Calculated properties

Ni₂PdPt in P4/mmm
functional: MACE-MPA-0 (machine-learned potential)
formation energy: -0.03 eV atom⁻¹

InTe, sheet
functional: PBE+D4
formation energy: -0.19 eV atom⁻¹

W4SeTe7 in P3m1, -3% uniaxial strain along [1-100], other dimensions held
functional: rev-vdW-DF2
calculated bandgap: 0.61 eV

Ag₂CuSn in Pmn2₁, -1.5% biaxial strain parallel to (001)
functional: PET-MAD-S 1.6 (machine-learned potential)
total energy per atom referenced to zero strain: 2.228 meV per atom
average in-plane normal stress (+ tensile, − compressive): -1.378 GPa

GeO₄Si in I4₁md
functional: PBEsol
static k value: 12.7

RuNiTi2 in P4/mmm, at 6 GPa
functional: MACE-MPA-0 (machine-learned potential)
volume per atom: 13.6 Å³/atom

GeN₄Si₂ in Pm, [010], [100] shear strain component = +4.5%
functional: PBE
hole effective mass (harmonic mean over directions): 1.164 m₀
total energy per atom referenced to zero strain: 6.157 meV per atom
shear stress σs: 3.876 GPa

N₃Nb₂Ta₄ in Cm, +2% (001) biaxial strain, out-of-plane dimension fixed
functional: rSCAN
calculated bandgap: 0.00 eV

MoTi in Cmmm, -0.5% strain applied along the [010] axis
functional: PBE
DOS near EF (about ±0.2 eV): 1.235 states/eV per atom
Fermi velocity averaged over the Fermi surface: 4.349 10⁵ m/s
total energy per atom referenced to zero strain: 0.300 meV per atom
uniaxial tensile stress (negative in compression): -0.798 GPa

orthorhombic perovskite barium titanium oxide
functional: mBJ
calculated direct gap Eg,dir: 3.365 eV
experimental value: BaTiO3 (tetragonal, P4mm): smallest direct gap = 3.05 eV (single crystal, 298 K, from k^2 extrapolation, optical absorption edge)

wurtzite carborundum, input structure: wurtzite (B4)
functional: PBEsol
volume per atom: 10.3 Å³/atom
experimental value: volume = 10.34 Å³/atom (diffraction)

CrHf₄N₆Nb in P-3m1, +1.2% strain applied along the [0001] axis
functional: PBEsol
mean transverse strain ε_trans: -0.383 %

HfMoS4 in P-6m2
functional: revTPSS
remark: doubtful: it includes the strain energy of another functional's geometry
formation energy: -1.06 eV atom⁻¹

AuO₂Y in P6₃/mmc, +3% (0001) biaxial strain, out-of-plane dimension fixed
functional: PBE
remark: doubtful
Δn (ne − no): -0.035

BGaNSb in P-6m2
functional: PBE+D3
remark: doubtful
DOS near EF (about ±0.2 eV): 0.026 states/eV per atom

Ge₂Pb₈SiSn in I4/mmm
functional: r2SCAN
formation energy: 0.19 eV atom⁻¹

MoW₄ in I4/m
functional: PBE
volume per atom: 16.1 Å³/atom

Ti2TaVSi4 in Pmmm, +2.4% uniaxial strain along [100], other dimensions held
functional: PET-OMat-S (machine-learned potential)
total energy per atom referenced to zero strain: 6.161 meV per atom
uniaxial tensile stress (negative in compression): 5.460 GPa

NNbTa in P3m1, -1% strain applied along the [0001] axis
functional: PBE
volume per atom: 13.7 Å³/atom

YScSn in I4/mmm
functional: PET-OMat-S (machine-learned potential)
remark: without LO-TO splitting
highest optical phonon frequency at Γ: 219 cm^-1

tantalum dioxide fluoride (TaO₂F) in P4/mmm
functional: PET-MAD-S 1.6 (machine-learned potential)
lowest optical-branch frequency at the BZ center (negative for an imaginary mode): -104.8 cm^-1

Cu₄SeTe₃ in P-6m2
functional: PET-OMat-S (machine-learned potential)
elastic constant C11: 83.75 GPa
elastic constant C12: 81.82 GPa
elastic constant C13: 62.33 GPa
elastic constant C33: 85.11 GPa
elastic constant C44: -6.37 GPa

AgCuAs2Te2 in Pmn21
functional: PET-OMat-S (machine-learned potential)
compression modulus: 47 GPa

CuPt-ordered AlAs₂Ga in R3m
functional: PBE+D3
formation energy: -0.43 eV atom⁻¹